Computed values

Compound  Space group  Case  Theory  Remark  Highest-frequency Γ mode without LO–TO splitting [cm-1]  experiment
α-NiS  P63/mmc  +1.2% biaxial strain in the (0001) plane  MACE-MPA-0 (machine-learned potential)  without LO-TO splitting  260  unstrained NiS (R3m): highest zone-centre phonon 370 cm⁻¹ (Raman)
ordered Ga$_{0.75}$Al$_{0.25}$P$_{0.75}$Sb$_{0.25}$  Amm2  -  GFN1-xTB (tight binding)  without LO-TO splitting  406  -
ordered Si$_{0.25}$Ge$_{0.75}$  P-4m2  -  GFN1-xTB (tight binding)  without LO-TO splitting  317  -
SnSi7  P-43m  -0.5% biaxial strain in the (001) plane  DFT (LDA)  without LO-TO splitting  489  -
cubic SrF$_{2}$  -  -0.5% biaxial strain in the (110) plane  DFT-PBE  without LO-TO splitting  275  unstrained SrF2 (fluorite, Fm-3m): highest zone-centre phonon 383 cm⁻¹ (300 K)
ordered Mg$_{0.5}$Zn$_{0.5}$F$_{2}$  I4$_{1}$/amd  -  SevenNet-0 (machine-learned potential)  without LO-TO splitting  439  -
BiMg  P-6m2  -  DFT-PBEsol  without LO-TO splitting  201  -
Zn$_{3}$Cd$_{3}$S$_{5}$Se  Cm  -  Stillinger-Weber (force field)  without LO-TO splitting  438  -